Computed values

Compound	Space group	System	Method	Computed VBM–CBM gap [eV]	observed
Sb$_{2}$PI	P3m1	-	optB86b-vdW	0.00	-
Ga$_{2}$AlSbAs$_{2}$	P3m1	-	PBEsol+SOC	0.00	-
GST-124	-	two-dimensional structure	PBEsol	0.71	-
Rb$_{3}$As$_{5}$O$_{9}$	P31m	-	HSE06@PBE	4.16	-
VW3S7Se	P3m1	-	rev-vdW-DF2	0.00	-
WMo3Se8	P-6m2	+1% biaxial strain in the (0001) plane	PBE0@PBE	1.92	-
CoFe	Cmmm	under 6 GPa pressure	r2SCAN	0.00	CoFe (phase not stated) at ambient pressure: band gap = 0 eV (metallic, no gap)
rutile GeO2	P42/mnm	-	WC	0.89	band gap = 4.68 eV (rutile)
Cu$_{3}$TeS$_{3}$Cl	R3m	+4.5% shear, axes [1$\bar{1}$00] and [11$\bar{2}$0]	mBJ	0.85	-
Ruddlesden-Popper distrontium titanate	I4/mmm	-	B3LYP	3.79	band gap = 3.25 eV (powder, photoelectrochemical photocurrent spectrum)
TaWB4	P-6m2	on the lattice of ZrWB4	vdW-DF-C09	0.00	-
Mg3Zn5O8	C2	-	PBE	1.68	-
Re2Ag	Fmmm	-	LAK	0.00	-
GaAl$_{3}$As$_{3}$Bi	R3m	-	HSE06	0.16	-
ordered In$_{0.5}$Al$_{0.5}$N	P3m1	lattice parameters set to InGaN$_{2}$ values	HSE06+D3(BJ)	1.63	In0.5Al0.5N (alloy, wurtzite, P63mc): optical gap = 2.56 eV (film, sputtered on sapphire, degenerate n-type 10^20-10^21 cm-3, Burstein-Moss shifted)
ordered In$_{0.5}$Al$_{0.5}$P$_{0.5}$As$_{0.5}$	Pmm2	under 1.5 GPa pressure	HSE06@PBE	1.73	-
Mg3CdZn2O6	P3m1	+0.5% uniaxial strain along [11-20]	PBE+D3(BJ)	0.63	-
2H-silver cobaltite	P6$_{3}$/mmc	-	HSE03	2.49	-
PtCoOSe	R3m	-	vdW-DF-C09	0.00	-
Sr2Y2CP2	P-6m2	+3% uniaxial strain along [1-100]	PBEsol	0.00	-
ordered Ga$_{1.5}$Al$_{0.5}$O$_{3}$	Cm	-	r2SCAN	3.47	Ga1.5Al0.5O3 (alloy, monoclinic beta, C2/m): band gap = 5.15 eV (film, XPS energy loss onset)
LuGa2AlO6	Cm	-	PBE	2.84	-
ordered ZnS$_{0.25}$Se$_{0.25}$Te$_{0.5}$	P3m1	-	HSE06@PBE	1.29	-
BAlN$_{2}$	P3m1	-	GW (G0W0@LDA)	5.71	-